Computed values

* Y3N2 (space group R-3m): optB86b-vdW crystal density 5.36 g/cm3, energy relative to competing phases 43 meV/atom, DOS(E<sub>F</sub>) 0.71 per eV per atom
* neodymium aluminium borate (space group R32): HSE06, on the structure from r2SCANh, of the electrons alone, at long wavelengths n (HSE06) 1.748, birefringence Δn calculated with HSE06 0.073; vs experimental value: refractive index 1.79 (huntite, in the basal plane)
* HfTaN (space group P4/nmm): r2SCAN, from the optical spectrum free-carrier plasma energy 5.13 eV
* double perovskite Cs2AgAsCl6 (space group Fm-3m), (221) surface: r2SCAN+rVV10 γ<sub>surf</sub> 0.34 J m⁻²
* Y2MgGa2 (space group P4/mbm), (100) surface: r2SCAN E<sub>vac</sub> − E<sub>F</sub> 3.68 eV
* spinel CoCr<sub>2</sub>O<sub>4</sub> (space group Fd-3m): r2SCAN mean atomic volume 10.3 Å^3/atom; vs experimental value: volume 10.34 Å³/atom (diffraction)
* ordered HgTe<sub>0.75</sub>S<sub>0.25</sub> (110) surface (space group P-4m2): r2SCAN+rVV10 γ<sub>surf</sub> 0.20 J m⁻²
* Zn<sub>3</sub>Ta<sub>2</sub>O<sub>8</sub> (space group C2/c): HSE06 ΔH<sub>f</sub> -2.32 eV/atom
* LaFeRhSi<sub>2</sub> (space group I-4m2): r2SCAN largest atomic magnetic moment 1.91 μB, volume magnetization μ<sub>0M</sub> 0.00 T, magnitude of the spin polarization at the Fermi level 0.00 %, energy by which FM order is favored over the best competing order -127 meV per magnetic atom
* Hf<sub>3</sub>Ga<sub>3</sub>C (space group Fd-3m): r2SCAN ΔH<sub>f</sub> -0.58 eV/atom
* Sr3CaIrO6 (space group R-3c): r2SCAN mean atomic volume 14.3 Å^3/atom
* LuCo<sub>3</sub>Be<sub>2</sub> (space group P6/mmm): r2SCAN largest atomic magnetic moment 1.49 μB, volume magnetization μ<sub>0M</sub> 0.57 T, magnitude of the spin polarization at the Fermi level 22 %, energy by which FM order is favored over the best competing order 28 meV per magnetic atom
* Pd<sub>3</sub>B (space group Pnma): r2SCAN with the coupling to phonons γ (r2SCAN) 4.22 mJ/(mol K²)
* Ga<sub>4</sub>SnSb<sub>2</sub>Se (110) surface (space group I-4): r2SCAN (remark: may be polar) γ<sub>surf</sub> 0.57 J m⁻²
* Cu<sub>2</sub>In<sub>2</sub>SiS<sub>6</sub> (space group C2), temperature: 600, bands: hse06, carriers: holes, doping: 19: phonons at Γ and the response to a field (r2SCAN) static relative permittivity supplied to AMSET 9.7, polar phonon effective energy ħω_eff 30 meV
* SrHgBr4 (space group I41/a), (101) surface: r2SCAN γ<sub>surf</sub> 0.20 J m⁻²
* Na2Sr4N (space group I41/amd): r2SCAN K<sub>0</sub> 18 GPa
* LiBO2 (space group I-42d): Boltzmann equation in r2SCAN ratio of coherence conductivity κ<sub>c</sub> to total lattice thermal conductivity κ<sub>L</sub> at 300 K (BTE with the r2SCAN functional) 1.34 %, ratio of largest to smallest principal lattice thermal conductivity at 300 K from the phonon Boltzmann equation at the r²SCAN level 1.09, r2SCAN BTE phonon thermal conductivity κ<sub>ph</sub> in the direction of poorest heat conduction at 300 K 34.68 W/(m·K), mean phonon Γ/ω at 300 K (r2SCAN BTE) 0.78 %, r²SCAN-calculated mean κ<sub>ph</sub> at 300 K 35.7 W/(m·K)
* LiSn4Se8 (space group F-43m): r2SCAN+rVV10, at 300 K with vibrations r2SCAN volume at 300 K including vibrational effects 26.04 Å^3/atom
* CaLa<sub>2</sub>PtO<sub>6</sub> (space group P2<sub>1</sub>/c): r2SCAN net magnetic moment μ 0.00 μB per atom
* Mg<sub>2</sub>Pd<sub>2</sub>Ga (space group C2/c), start: r²SCAN: G₀W₀@r2SCAN inelastic lifetime τ of 2 eV electrons in the G0W0 approximation 8.3 fs, inelastic mean free path (IMFP) of 2 eV electrons from G₀W₀ 6.7 nm, G0W0 hole lifetime at 2 eV 12.2 fs, hole IMFP at 2 eV (G0W0) 3.3 nm, inelastic mean free path (IMFP) of 5 eV electrons from G₀W₀ 1.9 nm
* Ag<sub>2</sub>CdGeTe<sub>4</sub> (space group I-4): Boltzmann equation in r2SCAN ratio of coherence conductivity κ<sub>c</sub> to total lattice thermal conductivity κ<sub>L</sub> at 300 K (BTE with the r2SCAN functional) 8.19 %, ratio of the largest to the smallest principal lattice thermal conductivity at 300 K calculated with r2SCAN 1.01, r2SCAN phonon thermal conductivity κ<sub>ph</sub> in the direction of poorest heat conduction at 300 K 1.07 W/(m·K), mean phonon Γ/ω (r2SCAN, 300 K) 5.0 %, orientation-averaged phonon thermal conductivity at 300 K from r²SCAN Boltzmann transport calculations 1.08 W/(m·K)
* Ni<sub>3</sub>InGe<sub>2</sub> (space group P6/mmm), compare: mixture: PBEsol volume calculated with the PBEsol functional 14.57 Å^3/atom, E<sub>form</sub> at the PBEsol level -0.332 eV/atom
* TaCo<sub>3</sub>Ga<sub>2</sub> (space group P-3m1): r2SCAN+rVV10 K<sub>0</sub> 211 GPa